hexagonal Gd2O3 (P-3m1) | B3LYP | net magnetic moment μ: 2.8 Bohr magnetons per atom
Zr4HfO10 (Immm) | DFT (r2SCAN) | electron effective mass: 0.90 m₀
HfZr4C2P3 (R-3m) | SevenNet-0 (machine-learned potential) | modulus of rigidity (Hill average): 81.44 GPa | E_VRH: 206.9 GPa | elastic constant C11: 256.8 GPa | elastic constant C12: 89.38 GPa | elastic constant C13: 112.6 GPa | elastic constant C33: 211.7 GPa
TaSbO5 (I4mm) | DFT-PBEsol | calculated energy band gap: 1.8 eV
tetragonal ordered Ga0.4Al0.6As (I-4m2, no. 119), -0.8% isotropic strain within the (001) plane | r2SCAN+D3(BJ) | calculated direct gap E_g,dir: 1.694 eV
LaLuO3 (C2/m), +1% uniaxial strain along [100] | DFT (r2SCAN) | electron effective mass: 1.24 m₀
cubic perovskite SrNbO3 (Pm-3m), -2.25% biaxial strain in the (110) plane | BLYP | DOS within ~0.2 eV of E_F: 0.256 states/eV per atom | strain energy E_s: 13.12 meV atom⁻¹ | direction-averaged in-plane stress σ_ip (positive for tension): -6.757 GPa
hexagonal Ge1 Na6 O1 (P-6m2, no. 187) | DFT (r2SCAN) (remark: doubtful: it includes the strain energy of another functional's geometry) | formation energy: -0.3 eV per atom
α-TiO (C2/m, no. 12) | DFT (LDA) | d_min(Ti–any atom): 1.956 Å
2H epsilon-GaSe | DFT (LDA) (remark: doubtful: it includes the strain energy of another functional's geometry) | formation energy: -0.5 eV per atom; vs expt.: formation enthalpy -159 kJ/mol, or -0.824 eV/atom (298 K)
NiCuAl3 (I4mm) | DFT-PBEsol | a-axis length: 2.804 Å | length of lattice vector c: 16.79 Å | mass per unit volume: 5.114 g/cm^3 | average nearest-neighbour interatomic distance: 2.517 Å
triclinic As3 H2 Na1 O9 (P-1, no. 2), -0.5% isotropic strain within the (001) plane | DFT (LDA) | calculated energy band gap: 2.7 eV
S4 Ti1 V1, free-standing 2D crystal | DFT-PBEsol | net magnetic moment μ: 0.0 Bohr magnetons per atom
Sr2TiZrO6 (I4/m) | DFT-PBEsol | mass per unit volume: 5.340 g/cm^3 | average nearest-neighbour interatomic distance: 2.099 Å | a-axis length: 5.619 Å | length of lattice vector c: 8.085 Å | ⟨d_NN⟩ (Zr site, 6-fold coordination): 2.078 Å
orthorhombic ordered Hf0.5Ti0.5Ge (Amm2, no. 38) | DFT-PBEsol | DOS within ~0.2 eV of E_F: 0.446 states/eV per atom | Fermi velocity averaged over the Fermi surface: 4.098 10⁵ m/s
CaCO3 (Pnma) | HSE06@PBE | calculated energy band gap: 7.0 eV